Computed values

rhombohedral ZrCoBr6 in R3 / r2SCAN+U / cell volume per atom: 31.1 Å³ per atom
triclinic SbBr4Cl in P-1, gap: HSE06, wavelength: 589, thickness: 500 / r2SCAN+D4 with independent particles and HSE06's gap, at long wavelengths / index of refraction n(λ → ∞) at the independent-particle level: 2.17 / static birefringence Δn (IPA): 0.252
monoclinic U3Tl4O11 in C2/m, spin-unpolarized / r2SCAN meta-GGA / volumetric mass density: 8.69 g/cc / cohesive energy E_c: 5.58 eV atom⁻¹
orthorhombic Cu3LaS3 in Cmcm / DFT (PBE) / E_form: -0.87 eV atom⁻¹
tetragonal GaYK2Te4 in I-4 / HSE06 hybrid DFT / computed minimum vertical gap between the valence and conduction bands: 2.13 eV
tetragonal MoNCl3 in P4_2nm / HSE06 hybrid DFT / computed band-gap energy: 2.89 eV
EuLu3Al4 in I4/mmm / DFT (PBE) / magnetic moment: 0.00 μB/atom
Fe3Ge in Pm-3n / DFT (PBE) / volumetric mass density: 8.11 g/cc / ΔE vs. competing phases: 16 meV per atom / cohesive energy E_c: 4.70 eV atom⁻¹ / D(E_F): 0.62 per eV per atom
Cu4TiSe4 in P-43m / DFT (PBE) / E_form: -0.49 eV atom⁻¹
RbMg8Se8Br in Pmc21 / r2SCAN meta-GGA / volumetric mass density: 3.31 g/cc / ΔE vs. competing phases: 15 meV per atom / cohesive energy E_c: 3.51 eV atom⁻¹
hexagonal Fe3Mo2Nb2 in P6/mmm, double counting: fixed, kelvin: 600 / PBEsol+DMFT at 600 K with a fixed double counting, paramagnetic / energy gap from paramagnetic DMFT: 0.0 eV / mass renormalisation factor within DMFT: 2.1 / Sommerfeld constant per formula unit calculated within DMFT: 71.4 mJ/(mol K²) / largest long-time local moment (z component, paramagnetic DMFT): 0.9 μ_B / largest instantaneous local magnetic moment along one axis from DMFT: 2.02 μ_B
orthorhombic LaBaAgTe3 in Cmcm / DFT (PBE) / cell volume per atom: 35.1 Å³ per atom
CdMnVO4 in Imma / r2SCAN+U / E_form: -2.02 eV atom⁻¹
monoclinic NiBaO2 in P2_1/m / r2SCAN+U / E_form: -1.89 eV atom⁻¹
Na2MnP in P4/nmm / r2SCAN meta-GGA / volumetric mass density: 2.40 g/cc / ΔE vs. competing phases: 42 meV per atom / cohesive energy E_c: 2.68 eV atom⁻¹ / D(E_F): 0.16 per eV per atom
triclinic KClO4·H2O in P1 / DD-RSH-CAM / computed smallest vertical gap relative to the band gap E_g, both from DD-RSH-CAM: 0.29 eV
hexagonal Sn2Ni3Y in P6/mmm / r2SCAN meta-GGA / magnetic moment: 0.00 μB/atom
orthorhombic TiCo2O4 in Cmmm / r2SCAN+U+rVV10 / site magnetic moment (max.): 2.59 μ_B / μ_0M_s: 0.00 T / energy of the lowest non-ferromagnetic order relative to the ferromagnetic state: -81 meV per magnetic atom; vs experiment: TiCo2O4 (alloy, Fd-3m): ordered moment 2.11 μB (for Co, 1.6 K, neutron powder diffraction)
tetragonal TlCsF3 in I4/m / r2SCAN+rVV10 / magnetic moment: 0.00 μB/atom
monoclinic ZrK2F6 in C2/c / DFT (PBE) / magnetic moment: 0.00 μB/atom
monoclinic Cs3As7 in P2_1/m / DFT (PBEsol) / E_form: -0.33 eV atom⁻¹
tetragonal K3RbO2 in P4/nmm / r2SCAN meta-GGA / E_form: -1.13 eV atom⁻¹
cubic AlTc2Ta in Fm-3m / r2SCAN meta-GGA / magnetic moment: 0.00 μB/atom
rhombohedral Bi4HoSb12 in R-3m / r2SCAN meta-GGA (remark: 4f moments left out) / magnetic moment: 0.00 μB/atom